First-principles data

Compound & Space group & observed & Method & Result \\
\hline
zinc-blende MgSe & - & band gap = 4.05 eV (zinc blende, 300 K) & DFT-HSE06 & calculated min. direct gap 3.62 eV \\
thiogallate-type SnHg₂Se₄ & - & density = 7.03 g/cm³ (thiogallate (defect chalcopyrite), directly measured density) & DFT-HSE06 & calculated min. direct gap 1.09 eV; volumetric mass density 6.78 g/cm^3; E_compound − E_competing phases -3 meV atom⁻¹ \\
CuLu₈Ge₃O₂₀ & P1 & - & DFT-HSE06 & calculated min. direct gap 1.85 eV \\
BeSO4 & I-4 & - & DFT-HSE06 & calculated min. direct gap 9.35 eV \\
Na2Cr2O7 & P-1 & - & DFT-HSE06 & calculated min. direct gap 4.13 eV \\
Al₂CaSb₂O₇ & R3̄c & - & DFT-HSE06 & calculated min. direct gap 4.72 eV; calculated SOC-corrected band gap 4.38 eV; volumetric mass density 4.12 g/cm^3; E_compound − E_competing phases 26 meV atom⁻¹ \\
Hf₇Sr₂O₁₆ & R3̄ & - & DFT-HSE06 & calculated min. direct gap 6.34 eV \\
rock-salt YN & Fm3̄m & smallest direct gap = 1.45 eV (powder, optical absorption edge), band gap = 1.5 eV & DFT-HSE06 & calculated min. direct gap 1.55 eV; calculated SOC-corrected band gap 1.06 eV \\
VMg₂N₃ & Cmc2₁ & - & DFT-HSE06 & calculated min. direct gap 3.43 eV \\
HfZrO4 & P-1 & - & DFT-HSE06 & calculated min. direct gap 5.44 eV; calculated SOC-corrected band gap 5.38 eV \\
FeCaPH & P4/nmm & - & DFT-HSE06 & calculated min. direct gap 1.14 eV \\
K₃NbO₈ & I4̄2m & - & DFT-HSE06 & calculated min. direct gap 4.79 eV \\
Cd₄GeS₆ & Cc & band gap = 2.49 eV (single crystal, direct, photocurrent quantum yield spectra), density = 4.7 g/cm³ (monoclinic) & HSEsol & calculated min. direct gap 2.37 eV; calculated SOC-corrected band gap 2.36 eV; volumetric mass density 4.68 g/cm^3; E_compound − E_competing phases 6 meV atom⁻¹ \\
AsTeS₂ & P1 & - & DFT-HSE06 & calculated min. direct gap 0.57 eV; calculated SOC-corrected band gap 0.55 eV \\
Ti₃La₄O₈S₄ & C2 & - & DFT-HSE06 & calculated min. direct gap 2.31 eV; volumetric mass density 5.21 g/cm^3; E_compound − E_competing phases 8 meV atom⁻¹ \\
AlIn₃P₄ & P4̄3m & AlIn3P4 (alloy, P63mc): band gap = 2.05 eV (nanostructure, 300 K, cathodoluminescence) & DFT-r2SCAN & calculated min. direct gap 1.69 eV \\
Ga₂Li₂GeS₆ & Fdd2 & band gap = 3.65 eV, band gap = 3.36 eV (orthorhombic, approximate) & DFT-HSE06 & calculated min. direct gap 3.78 eV; calculated SOC-corrected band gap 3.72 eV \\
α-WO₃ & P4/nmm & WO3 (P21/c): smallest direct gap = 3.5 eV (direct optical gap, photoelectrochemical) & r2SCAN+U+rVV10 & calculated min. direct gap 1.21 eV \\
InZnAsSe & Pmn2₁ & - & DFT-HSE06 & calculated min. direct gap 1.09 eV; calculated SOC-corrected band gap 1.03 eV \\
Mn₃O₂F₄ & P4₂/mnm & - & r2SCAN+U & calculated min. direct gap 1.79 eV \\
Sc₂SrO₄ & Cmcm & - & DFT-HSE06 & calculated min. direct gap 4.58 eV; calculated SOC-corrected band gap 4.46 eV \\
Lu(SeO3)F & P21/m & - & DFT-HSE06 & calculated min. direct gap 5.52 eV; calculated SOC-corrected band gap 5.41 eV \\
MgB₄ & Pnma & - & DFT-HSE06 & calculated min. direct gap 1.08 eV \\
CaBa₂TeO₆ & Fm3̄m & - & DFT-HSE06 & calculated min. direct gap 5.22 eV; calculated SOC-corrected band gap 5.22 eV \\